DFT results

formula	symmetry	system	method	remark	result	experiment
ZrHfN2O	No. 107	-	r2SCAN	doubtful	me* 0.36 m_e	-
Al2PSb	Pmc21	-1% biaxial strain in the (001) plane	PBEsol	-	E(ε) − E(0) 2.354 meV/atom; ⟨σ∥⟩ (tension positive) -1.520 GPa	-
MoTiSi4C6	No. 25	-	WC	doubtful: it includes the strain energy of another functional's geometry	formation energy 0.0 eV per atom	-
LiO	No. 136	P = 10 GPa	PBEsol	without LO-TO splitting	highest optical phonon frequency at Γ 893 cm⁻¹	LiO (P63/mmc) at ambient pressure: highest zone-centre phonon = 790 cm⁻¹ (powder, Raman)
ZrBi2CaO6	No. 146	P = 6 GPa	r2SCAN+D3(BJ)	-	lowest optical phonon frequency at Γ (imaginary shown as negative) 87.48 cm⁻¹; mean high-frequency relative permittivity 5.402; mean long-wavelength refractive index 2.324; refractive index difference ne − no -0.080	-
LuBiO3	R-3	at 2 GPa	PBEsol	without LO-TO splitting	highest optical phonon frequency at Γ 558 cm⁻¹	-
Al3B2As5	No. 44	-	BEEF-vdW	-	me* 0.32 m_e	-
orthorhombic AlAgO2	-	-	MACE-MPA-0 (machine-learned potential)	-	average volume per atom 13 Å³/atom	volume = 12.73 Å³/atom (diffraction)
CuBiO4	No. 65	ε_biax = +0.5% in the (001) plane	MGGAC	-	DOS within ~0.2 eV of EF 0.393 states/eV per atom	-
PdZr2Sb3	No. 115	ε_biax = +1.5% in the (001) plane	HSE06	without LO-TO splitting	highest optical phonon frequency at Γ 189 cm⁻¹	-
AlGa2P2Sb	No. 156	P = 3 GPa	PET-MAD-S 1.6 (machine-learned potential)	-	average lattice thermal conductivity at 300 K 22.71 W/m-K; lattice thermal conductivity perpendicular to the c axis at 300 K 26.72 W/m-K; c-axis component of the lattice thermal conductivity tensor at 300 K 14.70 W/m-K; average lattice thermal conductivity of the isotopically pure crystal at 300 K 23.14 W/m-K	-
Al2GaPAs2	No. 119	(001)-plane biaxial strain: +3.6%, cell clamped out of plane	DD-RSH-CAM	-	calculated VBM–CBM gap 1.7 eV	-